* AgTi$_2$ in #139, cell parameters taken from Zr$_2$Ag: r²SCAN computed electronic band gap 0.00 eV
* lithium formate monohydrate (LiCH$_3$O$_3$), (001) in-plane biaxial strain of -0.5%: PBE+D3(BJ) perpendicular strain ε$_⊥$ along the (001) normal 0.394 %
* AlLu$_2$YN$_4$ in #160: r²SCAN calculated density 8.753 g/cm^3, mean NN distance 2.290 Å, a 3.282 Å, cell length c 31.84 Å, average of the 6 shortest interatomic distances from the Lu site 2.342 Å
* Zn$_2$HgMgO$_4$ in #156: DFT-LDA volume 12.5 Å³/atom
* ordered Ge$_{0.5}$Si$_{0.5}$O$_2$ in #187: PBEsol+D3(BJ) computed E$_g$^dir 4.240 eV
* MnRb$_2$F$_4$ in #139: GGA-PBE net spin moment 0.00 μB per atom
* ordered Mg$_{0.25}$Zn$_{0.75}$O in #8, (001) in-plane biaxial strain of +3%: GGA-PBE effective mass of electrons 0.20 m_e
* AlGa$_3$InN$_5$ in #1, P1 ordered phase, 80% dissimilar pairs: HSE06@PBE computed electronic band gap 2.53 eV
* BaCaTi2O6 in P4/mmm, #123, +1% uniaxial strain along [110]: B3LYP computed electronic band gap 3.55 eV
* TaWC2 in P4/mmm, -1.2% biaxial strain in the (001) plane: GGA-PBE average DOS within approximately ±0.2 eV of the Fermi level 0.396 states/eV per atom, Fermi velocity averaged over the Fermi surface 8.355 10⁵ m/s, mean biaxial stress (tension positive) -10.84 GPa
* C15 ZrV2 in Fd-3m, -3.6% biaxial strain in the (001) plane, other dimensions held: PET-OMAD-S (machine-learned potential) strain energy 36.46 meV atom⁻¹, mean biaxial stress (tension positive) -11.11 GPa
* PdSe$_2$O$_5$ in #15, (010) in-plane biaxial strain of -1%: HSE06@PBE computed electronic band gap 2.49 eV
* SiGe in Iba2, +1.2% biaxial strain in the (001) plane: Tersoff (force field) strain energy 2.457 meV atom⁻¹, mean biaxial stress (tension positive) 1.667 GPa
* In$_2$AlSc$_5$N$_8$ in #3, (001) in-plane biaxial strain of -1.5%: GGA-PBEsol harmonic mean of the directional hole effective masses 0.522 m_e, strain energy 7.921 meV atom⁻¹, mean biaxial stress (tension positive) -7.492 GPa
* InAlN2 in Pmc21, +2.4% biaxial strain in the (001) plane: r²SCAN (remark: without LO-TO splitting) highest Γ-point phonon frequency 709 1/cm
* orthorhombic Au2ZnSnSe4 in No. 40: GGA-PBEsol volume 25.7 Å³/atom
* HfCdCu$_2$O$_4$ in #12, (001) in-plane biaxial strain of +3%: GGA-PBE volume 14.9 Å³/atom
* In4Al2NSb5 in P3m1: GGA-PBEsol average DOS within approximately ±0.4 eV of the Fermi level 0.162 states/eV per atom
* Ni4GeSi3 in P21, at 2 GPa: GGA-PBEsol average DOS within approximately ±0.4 eV of the Fermi level 0.276 states/eV per atom
* B2 OsSi, shear strain of +4.5% between the [110] and [001] directions: optB88-vdW minimum optical phonon frequency ω$_{min}$ at the Γ point (imaginary modes negative) 177.8 1/cm
* SnVS$_4$, two-dimensional (2D) nanosheet, biaxial strain ε$_∥$ = -2%: PET-OMat-S (machine-learned potential) strain energy 8.090 meV atom⁻¹, average in-plane stress (tensile positive) -1.853 N/m
* Ti$_8$LiO$_{13}$ in #148, at 4 GPa: GGA-PBEsol ΔV/V -2.206 %
* cubic GaMo$_4$Se$_8$, (110) in-plane biaxial strain of +1.2%: GGA-PBEsol volume 20.1 Å³/atom [experimental value: unstrained GaMo4Se8 (F-43m): volume = 20.20 Å³/atom (100 K, diffraction)]
* rock-salt GaAs in #225, cell parameters taken from AlAs: PW91 (remark: without LO-TO splitting) highest Γ-point phonon frequency 135 1/cm [experimental value: unstrained GaAs (F-43m): highest zone-centre phonon = 267.5 cm⁻¹ (zone-centre TO phonon)]
* Sn$_8$AuPd in #21, (001) in-plane biaxial strain of -2%: PET-OMAD-S (machine-learned potential) volume 23.6 Å³/atom
* AlInSc$_2$O$_6$ in #187: SevenNet-l3i5 (machine-learned potential) Hill shear modulus 64.08 GPa, polycrystalline Young's modulus (Hill) 170.6 GPa, elastic stiffness c11 259.8 GPa, elastic stiffness c12 162.5 GPa, elastic stiffness c13 112.3 GPa, elastic stiffness c33 233.5 GPa
* Li$_4$C$_2$PN$_3$ in #38, -1.2% [001] uniaxial strain: GGA-PBEsol maximum distance from C to its first-shell neighbors 1.244 Å, mean strain normal to the load axis 0.548 %
* ordered Mg$_{0.25}$Cd$_{0.75}$Se in #38, -1.5% [100] uniaxial strain: r²SCAN computed E$_g$^dir 1.399 eV
* CuAlO2 in P4mm: MACE-MPA-0 (machine-learned potential) (remark: without LO-TO splitting) highest Γ-point phonon frequency 719 1/cm [experimental value: CuAlO2 (delafossite 3R, R-3m): highest zone-centre phonon = 773 cm⁻¹ (powder, 300 K, Raman spectroscopy)]
* PbLi$_2$Si in #194, at 1 GPa: GGA-PBEsol computed electronic band gap 0.00 eV
* Y$_4$Sb$_2$Te$_3$ in #215: GGA-PBE volume 41.1 Å³/atom
* CdZnMg$_4$O$_6$ in #6, (001) in-plane biaxial strain of +1%: mBJ effective mass of electrons 0.39 m_e